| Crystal | Space group | Case | Theory | Remark | Result | measured |
|---|---|---|---|---|---|---|
| MgIn2GeN4 | Pc, No. 7 | - | DD-RSH-CAM with spin-orbit coupling | - | calculated DD-RSH-CAM minimum direct gap minus fundamental gap 0.00 eV | - |
| Ca2Ge3O8 | C2/m, No. 12 | - | r2SCAN | - | volume 11.6 Å^3/atom | - |
| Ga26SbN27 | Fm-3m, No. 225 | - | r2SCANh | - | ρ_calc 7.47 g/cc; energy above the convex hull of competing phases 527 meV atom⁻¹ | - |
| CdIn2GeN4 | I-42m, No. 121 | - | r2SCAN | - | E_f -0.09 eV per atom | - |
| Ba8Zr3Sb4O24 | P-3m1 | - | HSE06 | - | magnetic moment 0.00 Bohr magnetons per atom | - |
| Zn4Te3Se | P-43m, No. 215 | - | r2SCAN+rVV10 | - | static dielectric constant 10.2 | - |
| CdC2O2N2H6I2 | P-1, No. 2 | scheme: MBD-FI, parts: chains | HSE06+MBD-FI (on r2SCAN+rVV10's structures) | - | HSE06+MBD-FI chain binding energy 293 meV/Å | - |
| TbAs3Se6 | P21/m, No. 11 | - | r2SCAN+rVV10 | - | ρ_calc 5.73 g/cc; energy above the convex hull of competing phases 33 meV atom⁻¹ | - |
| CuAu-I ordered InGaAs2 | - | Fe_In defect | r2SCAN+rVV10, against HSE06's band edges | - | EA − EV 0.52 eV; distance of the deepest charge transition level from the closer band edge 0.19 eV; defect luminescence band maximum 0.45 eV; classical carrier capture barrier ΔEb 0.79 eV | - |
| BaTl8 | I4/mmm, No. 139 | - | r2SCAN+rVV10, from the elastic constants | - | vL (polycrystal) 2.14 km s⁻¹; vt (polycrystal) 0.99 km s⁻¹; Debye temperature θD calculated from elastic constants 105 K | - |
| Fe5Ir7 | Cmmm | (201) surface | RPBE | - | DFT-RPBE adsorption energy E_ads of H -0.48 eV; DFT-RPBE adsorption energy E_ads of O 0.02 eV; RPBE adsorption energy difference E_ads(H) − E_ads(O) -0.50 eV | - |
| MnFe2Ge3 | Cmmm | dilute Tl solute | r2SCAN | - | enthalpy of solution of Tl substituting for Ge 0.88 eV; enthalpy of solution of Tl substituting for Ge at the solubility limit 0.88 eV; misfit volume of substitutional thallium on the germanium sublattice 9.6 Å^3 | - |
| V2Ru3Si | P-3m1, No. 164 | - | r2SCAN | - | modulus of rigidity (G) 130 GPa; Young's modulus 336 GPa | - |
| Ga2SeS | R3m, No. 160 | neutral v_Ga defect | r2SCAN+rVV10 | - | total magnetic moment change ΔM upon vacancy formation 0.52 Bohr magnetons | - |
| Hf5TaC6 | C2/m, No. 12 | - | r2SCAN | - | ρ_calc 12.98 g/cc; energy above the convex hull of competing phases -6 meV atom⁻¹; E_coh per atom 8.17 eV per atom; density of states at the Fermi level 0.15 per eV per atom | - |
| Zr3O | R-3c | (11-20) surface | r2SCAN+rVV10 | - | surface energy γ 2.15 J/m2 | - |
| Cu9In11Se20 | I-4 | (132) surface | r2SCAN | may be polar | surface energy γ 0.38 J/m2 | - |
| niobium gallium carbide MAX phase | P63/mmc, No. 194 | (0001) slab | PBEsol | - | surface energy γ 2.42 J/m2 | - |
| ZrIrZn | Cmcm, No. 63 | - | PBEsol | - | magnetic moment 0.00 Bohr magnetons per atom | - |
| α-Sr2VO4 | I4/mmm, No. 139 | - | r2SCAN+U | - | bulk modulus 131 GPa | bulk modulus = 135 GPa (powder, Vinet fit) |
| A15 trimolybdenum silicide | - | (221) slab | PBEsol | - | vacuum work function 4.26 eV | - |
| Zn5Te4S | Imm2, No. 44 | - | r2SCAN+rVV10 | - | E_f -0.59 eV per atom | - |
| Ba3NiNb2O9 | P-3m1 | - | HSE06 | - | calculated smallest direct gap 4.47 eV | - |
| AuGeAs | C2, No. 5 | - | r2SCAN | - | ρ_calc 8.74 g/cc; energy above the convex hull of competing phases 36 meV atom⁻¹; E_coh per atom 3.47 eV per atom | - |
| Ca3GaAs3 | Pnma | - | DD-RSH-CAM with spin-orbit coupling | - | calculated DD-RSH-CAM minimum direct gap minus fundamental gap 0.00 eV | - |
| Na6PdSn2 | R-3m, No. 166 | - | LDA | - | volume 25.6 Å^3/atom | - |
| Y4ZnI5 | C2/m, No. 12 | - | r2SCAN+rVV10 | - | E_f -1.21 eV per atom | - |
| GdCo2Ni2B | Cmmm, No. 65 | (111) slab | r2SCAN | - | surface energy γ 2.02 J/m2 | - |
| magnesium dodecaboride (MgB12) | Fm-3m, No. 225 | (110) slab | r2SCAN+rVV10 | perhaps lowered by a distortion | surface energy γ 3.21 J/m2 | - |
| HoRhO3 | Pnma, No. 62 | - | the study of doping limits (r2SCAN, against HSE06's band edges) | - | n-type doping limit (E_CBM − EF) 0.647 eV; p-type doping limit above the VBM -1.18 eV | - |
| RbAgBi2O4 | C2/m, No. 12 | - | r2SCAN | - | conduction-band density of states effective mass 1.18 mₑ; m*_DOS,h 2.36 mₑ; average effective mass of holes with the r²SCAN functional 1.73 mₑ; minimum energy separation to the next conduction band for states near the CBM 0.70 eV; electron effective mass in the lightest direction 0.57 mₑ; electron effective mass in the heaviest direction 0.97 mₑ | - |
| NaLiS | P4/nmm, No. 129 | - | evGW0 | - | calculated bandgap 5.61 eV | - |